Q: What does PBEsol, Reuss's bound at 300 K give for Cu₆P₂S in I4/mmm, No. 139?
A: The BR (300 K, PBEsol) is 115.9 GPa.

Q: What does PBEsol, Reuss's bound at 300 K give for lanthanum niobate in I4₁/amd, No. 141?
A: The BR (300 K, PBEsol) is 111 GPa.
Experiment gives LaNbO4 (C2/c) a bulk modulus of 111 GPa (high-pressure study to 3.3 GPa).

Task: estimate the PBEsol, Reuss's bound at 300 K result for Yb₂AlGe₂ in P4/mbm, No. 127.
Answer: BR (300 K, PBEsol) 67.2 GPa

Task: estimate the PBEsol, Reuss's bound at 300 K result for Mg₄Rh₇P₆ in Im3̄m, No. 229.
Answer: BR (300 K, PBEsol) 162.4 GPa